Simulation summary

Formula & Symmetry & System & Theory & Remark & Result & expt. \\
\hline
Ba$_4$SeSH$_4$ & Cmmm, orthorhombic & - & AFQMC & - & cohesive energy of the solid 3.515 eV per atom & - \\
Mg$_3$HgTe$_4$ & P-43m, cubic & uniaxially strained by +1.5% along [001] & r2SCAN & without LO-TO splitting & highest optical phonon frequency at Γ 268 cm^-1 & - \\
MgCu2SiSe4 & Pmn21 & - & HSE06 & - & average volume per atom 22.3 A^3/atom & volume = 21.98 Å³/atom (293 K, diffraction) \\
InSb-IV & Cmcm & +2.4% uniaxial strain along [100] & r2SCAN & - & average volume per atom 29.2 A^3/atom & unstrained InSb (F-43m): volume = 34.12 Å³/atom (diffraction) \\
TiMo2V & F-43m & - & PBEsol & - & intrinsic resistivity at 300 K 12.9 μΩ·cm & - \\
bismuth niobate & C2/c, monoclinic & - & HSE06 & - & shortest Bi nearest-neighbour distance 2.364 Å; first-shell Bi bond distance (max.) 2.593 Å & - \\
Sn$_3$SSe$_5$ & R3, rhombohedral & shear strain of +2.4% between the [1-100] and [11-20] directions & evGW0@r2SCAN & - & computed band gap 1.46 eV & unstrained Sn3SSe5 (alloy, P-3m1): optical gap = 1.41 eV (300 K, piezoreflectance) \\
ZnAl$_2$SnN$_4$ & I-4, tetragonal & - & r2SCAN & without LO-TO splitting & highest optical phonon frequency at Γ 714 cm^-1 & - \\
BiSeCl & P63mc & - & rVV10 & - & enthalpy of formation -0.76 eV per atom & - \\
AuNi$_3$ & Pm-3m, cubic & - & HISS & - & incompressibility 158 GPa & - \\
TaMoW$_2$ & Fm-3m, cubic & - & HSE06 & - & incompressibility 286 GPa & - \\
MgCd3S4 & P-43m & - & r2SCAN & - & average volume per atom 24.7 A^3/atom & - \\